Computed values

[r2SCAN+rVV10] In1 Rb1 S6 Si2 [P32, No. 145]: magnetic moment = 0.00 Bohr magnetons per atom
[r2SCAN+rVV10] Li1 S4 Ta2 [P-3m1, No. 164]: theoretical band gap E_g = 0.00 eV
[r2SCAN+rVV10] RbCN [Pmmn]: heat of formation = -0.37 eV per atom; vs lab value: RbCN (Fm-3m): formation enthalpy = -117 kJ/mol (298.15 K)
[HSE06] trigonal YOF: theoretical direct band gap = 6.65 eV; vs lab value: band gap = 7.2 eV (powder)
[r2SCAN] LaCoC2 [Cc]: cell volume per atom = 13.5 Å^3/atom
[HSE06] P1 Te1 Y1 [Pnma, No. 62]: theoretical direct band gap = 0.93 eV, theoretical E_gap with SO coupling = 0.36 eV
[HSE06] fergusonite LuNbO4 [C2/c]: theoretical band gap E_g = 5.29 eV
[PBE] D022 VAl3: spin polarization of the current (negative for minority spin) = 0.0 %
[linear response in PBEsol] CsCl-type Mg0.5Hg0.5: electron-phonon coupling parameter λ_el-ph = 0.53
[r2SCAN, of the electrons alone, at long wavelengths] B2O3 [C2]: linear birefringence = 0.088, RI = 1.491; vs lab value: B2O3 (amorphous): refractive index = 1.45 (glass); B2O3 (hexagonal, P3121): size of the birefringence = 0.033
[PBE] In1 Sc3 [Fm-3m, No. 225]: magnetic moment = 0.35 Bohr magnetons per atom; vs lab value: In1 Sc3 (P63/mmc): saturation moment per atom = 0.0413 μB
[DD-r2SCANH with spin-orbit coupling] Ca1 F1 N1 Sr1 [R3m, No. 160]: theoretical band gap E_g = 3.70 eV
[r2SCAN] CsNbF6 [R-3]: cell volume per atom = 18.1 Å^3/atom; vs lab value: volume = 18.22 Å³/atom (diffraction)
[r2SCAN] B2 ScAl [Pm-3m]: calculated density = 3.12 g/cm3, cohesive energy (E_coh) = 4.28 eV per atom, electronic DOS g(E_F) = 0.36 per eV per atom
[HSE06] Ba3P6O6N8 [P-3]: theoretical band gap E_g = 6.02 eV
[r2SCAN+rVV10] Cu1 Ga1 P2 Rb2 [Pmmn, No. 59]: magnetic moment = 0.00 Bohr magnetons per atom
[r2SCAN] Ba2 O6 Po1 Zr1 [R-3, No. 148]: cell volume per atom = 15.9 Å^3/atom
[r2SCAN] Al3 Au3 Os1 Ru1 [P4mm, No. 99]: line resistivity at 8 nm linewidth and 300 K (square cross-section, r2SCAN) = 16.6 μΩ cm
[r2SCAN] Cs3 O3 Sb1 [P213, No. 198]: mean effective mass m* of the heavier charge carrier = 4.45 m₀, ratio of the larger to the smaller of the average electron and hole effective masses = 1.85
[r2SCAN+rVV10] ordered CuTe0.5S1.5 [Cc, No. 9]: heat of formation = -0.14 eV per atom
[r2SCAN] YbPtGa2 [Cmcm]: calculated density = 11.50 g/cm3, E_hull (compound itself excluded from the hull) = -12 meV/atom, cohesive energy (E_coh) = 4.26 eV per atom, electronic DOS g(E_F) = 0.92 per eV per atom
[r2SCAN] Si1 Ti2 [I4/mcm, No. 140]: lowest principal value of ρ_e-ph at room temperature from the r2SCAN functional = 17.91 μΩ cm
[r2SCAN+rVV10] Ti2O3 [Immm]: heat of formation = -3.22 eV per atom; vs lab value: Ti2O3 (R-3c): formation enthalpy = -1520 kJ/mol (298 K)
[r2SCAN+rVV10] ZrSiO4 [I41/amd]: cell volume per atom = 10.9 Å^3/atom; vs lab value: volume = 10.94 Å³/atom (diffraction)